compound, space group, system, functional, remark, result, observed
hexagonal GeIr, "P6_3/mmc, no. 194", -, LAK, -, volume 16.7 Å³ per atom, GeIr (Pnma): volume = 15.37 Å³/atom (diffraction)
corundum-type O3V2, -, -, vdW-DF-cx, -, theoretical band gap 0.00 eV, O3V2 (phase not stated): band gap = 0.66 eV (low-temperature insulating phase)
tetragonal O4SiSn, "I-4, no. 82", at 2.5 GPa, DFT-PBEsol, -, theoretical smallest direct gap 3.690 eV, -
orthorhombic Ag2Cu2LaLuZn6, "Imm2, no. 44", +1.6% biaxial strain in the (010) plane, DFT-PBEsol, -, "density of states within about 0.4 eV of the Fermi level 0.484 states/eV per atom; energy relative to the unstrained cell 4.093 meV/atom; mean in-plane stress, positive in tension 2.249 GPa", -
ZrSnSi2CGe3, Cm, -, PET-MAD-S 1.6 (machine-learned potential), -, bulk modulus 80 GPa, -
Al4NP2As, Cm, -, DFT-HSE06, -, theoretical band gap 0.99 eV, -
monoclinic CdHgS2, "Cm, no. 8", -, DFT-r2SCAN, -, theoretical smallest direct gap 0.613 eV, -
monoclinic CaClO2Sb, "P2_1/m, no. 11", "+2% biaxial strain in the (001) plane, other dimensions held", DD-r²SCANH+SOC, -, theoretical band gap 5.53 eV, -
tetragonal AlBeGaSe4, "I-4, no. 82", -0.8% biaxial strain in the (001) plane, B3LYP+SOC, -, theoretical band gap 2.83 eV, -
trigonal RbS2Y, "P-3m1, no. 164", -, RS-DDH, -, theoretical smallest direct gap 4.224 eV, -
monoclinic Cu4ScSi4Y3, "C2/m, no. 12", -, DFT-PBEsol, -, volume 17.4 Å³ per atom, -
rhombohedral GeMgN2, "R-3m, no. 166", -, DFT-HSE06, -, theoretical band gap 3.76 eV, "GeMgN2 (Pna21): band gap = 4.28 eV (film, optical transmittance)"
monoclinic GaInMg4N8Sb2, "Pm, no. 6", -, DD-RSH-CAM, -, theoretical band gap 2.92 eV, -
Cd2SnS3, P-3m1, -, PET-OMAD-S (machine-learned potential), without LO-TO splitting, top optical phonon 243 cm⁻¹, -
monoclinic CsI6V, "C2/m, no. 12", -, PBEsol+SOC, -, "largest spin moment on one atom 1.329 μB; largest orbital moment on one atom, in size 0.011 μB", -
orthorhombic CuNi, "Amm2, no. 38", on the lattice of RhCu, r²SCAN+rVV10, -, net moment 0.25 μB per atom, -
beta-CoGa, -, -, DFT-PBEsol, without LO-TO splitting, top optical phonon 243 cm⁻¹, -
chalcopyrite P2SiZn, "I-42d, no. 122", +2% biaxial strain in the (100) plane, PET-OMAD-S (machine-learned potential), -, "energy relative to the unstrained cell 6.567 meV/atom; mean in-plane stress, positive in tension 2.728 GPa", -
monoclinic Fr2I5Li3, "C2/m, no. 12", -, SOGGA, -, energy of formation -1.44 eV per atom, -
trigonal Ga2ScSrZn2, "P-3m1, no. 164", -, PET-OMat-S (machine-learned potential), -, energy of formation -0.48 eV per atom, -
RbMgAgTe2, I-4m2, -, SCAN, -, theoretical band gap 1.89 eV, -
rhombohedral Al3As5BIn, "R3m, no. 160", -, DFT-PBEsol, -, energy of formation -0.14 eV per atom, -
monoclinic Ca4F4SSe, "C2/m, no. 12", -, DFT-r2SCAN, -, highest zone-centre vibration of the computed cell 324.9 cm⁻¹; energy of mixing from Ca2SF2 and Ca2SeF2 in the P-3m1 structure 4.087 meV/atom, -
orthorhombic CNTaTi, "Imm2, no. 44", -, r²SCAN+rVV10, doubtful: it includes the strain energy of another functional's geometry, energy of formation -0.88 eV per atom, -
monoclinic Hf4S5Te3, "Pm, no. 6", "+1.6% uniaxial strain along [100], other dimensions held", SCAN, -, density of states within about 0.4 eV of the Fermi level 0.130 states/eV per atom, -
monoclinic CdPSb, "C2, no. 5", -, DFT-HSE06, -, mean electron mass 0.22 electron masses, -
cubic RhSnV, "F-43m, no. 216", on the lattice of TaRhSn, DFT-HSE06, without LO-TO splitting, top optical phonon 203 cm⁻¹, -
chalcopyrite AgGaSe2, "I-42d, no. 122", at 1.5 GPa, DFT-r2SCAN, -, theoretical band gap 0.91 eV, AgGaSe2 (I-42d) at ambient pressure: band gap = 1.83 eV
hexagonal In3Ru2Ti3, "P-62m, no. 189", -, DFT-PBEsol, -, bulk modulus 142 GPa, -
YCuMnGe2, I-4m2, -, DFT-HSE06, -, transverse speed of sound in a polycrystal 2.820 km/s; elastic Debye temperature 356.1 K, -
cubic AlO4V, "F-43m, no. 216", -, DFT (LDA), -, theoretical smallest direct gap 3.581 eV, -
V2AlC MAX phase, P63/mmc, -, DFT-HSE06, without LO-TO splitting, top optical phonon 713 cm⁻¹, -